Simulation summary

LiAu2 in No. 164, under biaxial strain of +3.6% in the (0001) plane, other dimensions fixed; GGA-PBE; density of states within about 0.2 eV of the Fermi level 0.260 states/eV per atom; mean Fermi velocity 11.58 10⁵ m/s
CdCuO2 in No. 123; GGA-PBE; density of states within about 0.2 eV of the Fermi level 0.195 states/eV per atom; mean Fermi velocity 6.155 10⁵ m/s; shear modulus (Hill average) 47.20 GPa; Young's modulus (Hill average) 126.9 GPa; elastic constant C11 280.9 GPa; elastic constant C12 166.5 GPa
lanthanum(II) bromide, sheet, in-plane strain: +4%, biaxial; r2SCAN+D3(BJ); density of states within about 0.2 eV of the Fermi level 1.565 states/eV per atom
orthorhombic chromium monoboride; WC; density of states within about 0.2 eV of the Fermi level 0.673 states/eV per atom; mean Fermi velocity 3.373 10⁵ m/s
Sc2AgSn in No. 216, in the Li2AgSn lattice; GGA-PBE; density of states within about 0.2 eV of the Fermi level 1.847 states/eV per atom; mean Fermi velocity 1.454 10⁵ m/s; Drude plasma energy (mean over directions) 3.107 eV; resistivity times mean free path, ρλ (mean over directions) 8.883 10⁻¹⁶ Ω m²
TbYAl4 in No. 191, (11-20) in-plane biaxial strain of -2.4%; GGA-PBEsol; density of states within about 0.2 eV of the Fermi level 1.524 states/eV per atom; spin polarisation near the Fermi level -73.55 %; largest spin moment on one atom 5.970 μB; energy relative to the unstrained cell 11.63 meV/atom; mean in-plane stress, positive in tension -4.383 GPa
FeCo2Ni in No. 99, in the FeCo2Pd lattice; GGA-PBE; density of states within about 0.2 eV of the Fermi level 0.964 states/eV per atom; mean Fermi velocity 3.069 10⁵ m/s; spin polarisation near the Fermi level -63.14 %; largest spin moment on one atom 2.782 μB; Drude plasma energy (mean over directions) 5.986 eV; Drude plasma energy (in the basal plane) 6.260 eV
B2 AlNi in Pm-3m; GGA-PBEsol; density of states within about 0.2 eV of the Fermi level 0.410 states/eV per atom; mean Fermi velocity 7.311 10⁵ m/s; shear modulus (Hill average) 78.56 GPa; Young's modulus (Hill average) 204.8 GPa; Poisson's ratio (Hill average) 0.303; longitudinal speed of sound in a polycrystal 6.772 km/s; vs experimental value: shear modulus 71.5 GPa (polycrystal, 295 K), Young's modulus 190 GPa, Poisson's ratio 0.313 (polycrystal, 295 K)
Hf4ZrCN4 in Imm2, -1.6% biaxial strain in the (001) plane; GGA-PBEsol; density of states within about 0.2 eV of the Fermi level 0.274 states/eV per atom; energy relative to the unstrained cell 11.15 meV/atom; mean in-plane stress, positive in tension -9.605 GPa
NbSiC2 in No. 164; GGA-PBEsol; density of states within about 0.2 eV of the Fermi level 0.197 states/eV per atom
ruthenium tetraboride in No. 58; revTPSS; density of states within about 0.2 eV of the Fermi level 0.238 states/eV per atom
rhenium ditelluride, sheet; GGA-PBEsol; density of states within about 0.2 eV of the Fermi level 0.707 states/eV per atom
AuAg2Cd in No. 225; GGA-PBE; density of states within about 0.2 eV of the Fermi level 0.273 states/eV per atom; mean Fermi velocity 13.61 10⁵ m/s
ZrLiPb2 in No. 129, in the ZrCuPb2 lattice; GGA-PBEsol; density of states within about 0.2 eV of the Fermi level 0.514 states/eV per atom
Zr2TaNbN4 in P-6m2, +1.5% biaxial strain in the (11-20) plane, other dimensions held; GGA-PBEsol; density of states within about 0.2 eV of the Fermi level 0.370 states/eV per atom; energy relative to the unstrained cell 10.90 meV/atom; mean in-plane stress, positive in tension 10.24 GPa
LuVCd in I4mm, on the lattice of ScVCd; r²SCAN; density of states within about 0.2 eV of the Fermi level 0.663 states/eV per atom; mean Fermi velocity 3.499 10⁵ m/s
carborundum in No. 194; r²SCAN; density of states within about 0.2 eV of the Fermi level 0.092 states/eV per atom
Fe3MnPt3Ni in No. 10; GGA-PBEsol; density of states within about 0.2 eV of the Fermi level 0.761 states/eV per atom; spin polarisation near the Fermi level -28.20 %; largest spin moment on one atom 3.322 μB
Ti2TaCu3 in No. 156, at 5 GPa; GGA-PBEsol; density of states within about 0.2 eV of the Fermi level 1.028 states/eV per atom
NbTa2Si6 in No. 21, in the NbV2Si6 lattice; revTPSS; density of states within about 0.2 eV of the Fermi level 0.355 states/eV per atom
Cs2AuMnCl6 in No. 164, at 8 GPa; RPBE; density of states within about 0.2 eV of the Fermi level 0.310 states/eV per atom; spin polarisation near the Fermi level 83.06 %; largest spin moment on one atom 3.978 μB
Cu6ZnBi in No. 25, (010) in-plane biaxial strain of -2%; r²SCAN; density of states within about 0.2 eV of the Fermi level 0.282 states/eV per atom; energy relative to the unstrained cell 1.779 meV/atom; mean in-plane stress, positive in tension -0.787 GPa
CrNbS2Se2 in P3m1; LDA; density of states within about 0.2 eV of the Fermi level 0.528 states/eV per atom
LaFe5 in No. 191; r²SCAN; density of states within about 0.2 eV of the Fermi level 0.858 states/eV per atom; spin polarisation near the Fermi level -66.74 %; largest spin moment on one atom 2.729 μB